MgBe2P2 (P-3m1): theory against experiment

Lattice constant a. In the lab it is 3.65 Å (Guinier X-ray powder diffraction). Calculations give 3.625 Å with DFT-PBEsol, 3.644 Å with DFT-r2SCAN, 3.601 Å with DFT (LDA) and 3.634 Å with DFT-HSE06.

Lattice constant c. Experiment gives 6.222 Å (Guinier X-ray powder diffraction). Calculations give 6.197 Å with DFT-r2SCAN, 6.198 Å with DFT-HSE06, 6.129 Å with DFT (LDA) and 6.174 Å with DFT-PBEsol.